DFT results

Calculations on Mo2CuAl5 in P4/mmm with DFT-PBEsol yield a density of states within about 0.2 eV of the Fermi level of 0.131 states/eV per atom. With DFT-r2SCAN, we obtain for NiAu3 in P4/mmm a resistivity from phonons at 300 K (in the basal plane) of 3.524 μΩ cm, a resistivity from phonons at 300 K (along c) of 3.265 μΩ cm, an electron-phonon coupling constant λ of 0.108 and an electrons' mean free path at 300 K of 30.85 nm. With PET-OMat-S (machine-learned potential), we obtain for Al2BAs3 in P3m1 (at 1.5 GPa) a volume of 20.0 Å³/atom. Calculations on MgZnIn2F6 in Fm-3m with vdW-DF3-opt1 yield a hole mass (harmonic mean over directions) of 1.472 m_e. Calculations on Ba5In in P4/mmm (+1.2% biaxial strain in the (100) plane) with DFT-r2SCAN yield a lattice constant c of 18.44 Å, a density of 3.790 g/cm³, a mean distance to the nearest neighbour of 4.003 Å, a shortest distance from Ba to its first shell of neighbours of 3.675 Å, a longest distance from Ba to its first shell of neighbours of 4.814 Å and a strain normal to the (100) plane of -0.364 %. Calculations on Ga2AlP2As in Imm2 with GFN1-xTB (tight binding) yield a bulk modulus of 64 GPa. With mTASK, we obtain for Ga4SiO8 in C2/m (+4.5% biaxial strain in the (001) plane) a computed band gap of 3.96 eV. Calculations on LaMnFePb2 in I-4m2 with DFT-PBEsol (remark: not the ground state) yield a net magnetic moment of 1.18 μB/atom. As measured, RbI (Fm-3m) has a volume of 49.47 Å³/atom (diffraction). Calculations on RbI in P63/mmc with PET-OMAD-S (machine-learned potential) yield a volume of 48.4 Å³/atom. Experiment gives unstrained FePt (P4/mmm) a = 2.722, c = 3.7 Å (diffraction). Experiment gives unstrained FePt (tetraferroplatinum, tetragonal, P4/mmm) a density of 15.16 g/cm³. With DFT-r2SCAN, we obtain for L10 FePt in P4/mmm (+2% uniaxial strain along [100]) a lattice constant c of 3.690 Å, a density of 14.84 g/cm³, a mean distance to the nearest neighbour of 2.685 Å, a shortest distance from Fe to its first shell of neighbours of 2.685 Å, a longest distance from Fe to its first shell of neighbours of 2.785 Å and a mean transverse strain of -0.539 %. With DFT-PBEsol, we obtain for Zr2MgIn in Cmmm (remark: without LO-TO splitting) a highest zone-center phonon frequency of 272 cm-1. With HSEsol, we obtain for PdNi2Ga in P4/mmm (+1.6% biaxial strain in the (110) plane, other dimensions held) a computed band gap of 0.00 eV. With DFT-HSE06, we obtain for ordered AgGaS0.5Te1.5 in C2 (at 4.5 GPa) (remark: without LO-TO splitting) a highest zone-center phonon frequency of 358 cm-1. With DFT-HSE06, we obtain for Cu2Sn in P4/nmm a formation energy of -0.01 eV/atom. Calculations on LiSnF3 in R3m with DFT (LDA) yield a volume of 12.2 Å³/atom. With DFT-r2SCAN, we obtain for BaMg2AgAu in I4mm a formation energy of -0.43 eV/atom. With GFN1-xTB (tight binding), we obtain for SnGe3Si6 in I-4m2 (remark: without LO-TO splitting) a highest zone-center phonon frequency of 461 cm-1. Calculations on ordered Ge0.25Si0.75 in Cc (-1.5% uniaxial strain along [100]) with PET-OMat-S (machine-learned potential) yield a volume of 19.0 Å³/atom. With PBEsol+DMFT, we obtain for TiV3CN3 in Pm-3m a computed band gap of 0.00 eV. Calculations on ordered CdS0.25Se0.5Te0.25 in Amm2 with DFT (LDA) yield a volume of 28.1 Å³/atom. In the lab, unstrained Mg3BN3 (P63/mmc) shows a volume of 12.46 Å³/atom (diffraction). With PET-OMat-S (machine-learned potential), we obtain for low-pressure Mg3BN3 (-2% biaxial strain in the (0001) plane) a volume of 12.3 Å³/atom. With DFT-PBEsol, we obtain for IrN2 in P21/c (-1.2% biaxial strain in the (010) plane) a lowest optical phonon at the zone centre (negative if imaginary) of 180.2 cm⁻¹. Calculations on HfSn2 in I4/mcm with DFT-r2SCAN yield a lattice constant a of 7.170 Å, a lattice constant c of 6.043 Å, a density of 8.893 g/cm³, a mean distance to the nearest neighbour of 2.994 Å and a mean distance from Hf to its 10 nearest neighbours of 3.000 Å. Calculations on PtZn2In in I-4m2 with DFT-r2SCAN yield a phonon-limited resistivity at 300 K of 9.4 μΩ cm.